Calculated properties

compound, symmetry, case, experiment, method, result
monoclinic TiV2Ni7, C2/m, -, -, DFT (r2SCAN), magnetic moment per atom 0.00 μ_B/atom
stibivanite (VSb2O5), C2/c, -, -, r2SCAN+U+rVV10, maximum magnetic moment on an individual atom 0.69 μ_B; J_s 0.00 T; E(lowest non-FM order) − E(FM) -3 meV per magnetic atom
monoclinic KMnO2, C2/m, -, -, DFT (r2SCAN), volumetric mass density 3.86 g cm⁻³; energy above the lowest-energy combination of other phases 111 meV per atom; cohesive energy (E_coh) 4.33 eV/atom; N(E_F) 0.21 per eV per atom
monoclinic CaBiMn2O6, P21/m, -, -, DFT (r2SCAN), volumetric mass density 6.81 g cm⁻³; energy above the lowest-energy combination of other phases 10 meV per atom; cohesive energy (E_coh) 4.95 eV/atom; N(E_F) 0.15 per eV per atom
hexagonal Zr3Cd, P63/mmc, -, -, DFT (r2SCAN), maximum magnetic moment on an individual atom 0.19 μ_B; J_s 0.11 T; Fermi-level spin polarization magnitude 20 %; E(lowest non-FM order) − E(FM) 5.1 meV per magnetic atom
monoclinic SrLuF5, C2/c, -, -, DFT-PBE, heat of formation -3.98 eV/atom
rhombohedral CrWI6, R3, -, -, r2SCAN+rVV10, volumetric mass density 5.95 g cm⁻³; energy above the lowest-energy combination of other phases 59 meV per atom; cohesive energy (E_coh) 2.96 eV/atom
triclinic Na3Mn2O5, P-1, -, -, r2SCAN+U, maximum magnetic moment on an individual atom 3.30 μ_B; J_s 0.00 T; E(lowest non-FM order) − E(FM) -6.3 meV per magnetic atom
tetragonal AgIn2AsSe2, I-4m2, -, -, hybrid DFT (HSE06), theoretical energy band gap 0.54 eV
orthorhombic Lu(OH)2Cl, Pnma, -, -, r2SCAN+D4, heat of formation -2.31 eV/atom
Pb3Sb4O13, R3m, -, -, DFT (r2SCAN), shear modulus μ 84 GPa; E 210 GPa
hexagonal YAgPb, P-62m, -, -, DFT (r2SCAN), heat of formation -0.50 eV/atom
cubic FeIrGe, F-43m, "double counting: fixed, kelvin: 600", -, PBEsol+DMFT at 600 K with a fixed double counting, relative DMFT spectral weight of the magnetic ions at the poorer gap edge (taken as 0 for no gap or a gap set by a wide band) 0.0 %
Pb8Te7I2, Cm, -, -, DFT-PBEsol, volume 35.5 Å³ per atom
RuNbO4, I41md, -, -, DFT (r2SCAN), maximum magnetic moment on an individual atom 0.59 μ_B; J_s 0.17 T; Fermi-level spin polarization magnitude 100 %; E(lowest non-FM order) − E(FM) 4 meV per magnetic atom
KMn2CuP2, I4/mmm, -, -, DFT (r2SCAN), magnetic moment per atom 0.00 μ_B/atom
SrF, P4/mmm, -, -, DFT-PBE, heat of formation -1.90 eV/atom
monoclinic NaPS3, Cc, -, -, DFT (r2SCAN), volumetric mass density 2.03 g cm⁻³; energy above the lowest-energy combination of other phases 8 meV per atom; cohesive energy (E_coh) 3.35 eV/atom
trigonal PbB2O3F2, P31m, -, -, hybrid DFT (HSE06), theoretical lowest direct bandgap 7.03 eV
Cs2LiYF6, Fm-3m, -, -, r2SCAN0, volume 16.8 Å³ per atom
rhombohedral NaBiGe2O6, R3, -, -, DFT (r2SCAN), volumetric mass density 7.40 g cm⁻³; energy above the lowest-energy combination of other phases 131 meV per atom; cohesive energy (E_coh) 4.45 eV/atom
RbSbCl2F2, P2/c, -, -, r2SCAN+rVV10, volume 24.1 Å³ per atom
bromellite (beryllium oxide), -, -, "exciton binding energy = 175 meV, or 0.175 eV (wurtzite)", the Bethe-Salpeter equation (on r2SCAN's bands), BSE binding energy of the lowest singlet exciton 0.741 eV; splitting between the lowest singlet and the lowest bright exciton 0.000 meV; energy of the first non-dark singlet exciton relative to the lowest singlet 0.000 meV; total oscillator strength density of the lowest-lying bright exciton 6.74 per nm³; oscillator strength of the first bright exciton along its strongest polarization direction 20.2 per nm³
Rb4Fe10O17, P1, -, -, DFT (r2SCAN), maximum magnetic moment on an individual atom 3.83 μ_B; J_s 0.27 T; E(lowest non-FM order) − E(FM) -396 meV per magnetic atom
rhombohedral BiSnI2, R-3m, -, -, r2SCAN+rVV10, heat of formation -0.38 eV/atom
monoclinic chromium(III) chloride, -, -, "optical gap = 3.1 eV (monoclinic layered, optical transmission)", hybrid DFT (HSE06), theoretical lowest direct bandgap 3.94 eV
trigonal Eu(OH)2, P-3m1, -, -, r2SCAN+rVV10, heat of formation -1.94 eV/atom
trigonal KPbVO4, P-3m1, -, -, DFT (r2SCAN), volume 16.3 Å³ per atom
UB2O6, C2/c, -, -, r2SCAN+U, theoretical lowest direct bandgap 3.20 eV
rhombohedral Mn2O3 (manganese sesquioxide), R-3, -, "Mn2O3 (ζ, perovskite, P-1): band gap = 0.45 eV (direct)", hybrid DFT (HSE06), HSE06 band gap 2.33 eV
tetragonal Li2TlCuCl4, I-42m, -, -, DFT (r2SCAN), volume 23.1 Å³ per atom
cubic Cs2AgI, Fm-3m, -, -, r2SCAN+rVV10, magnetic moment per atom 0.00 μ_B/atom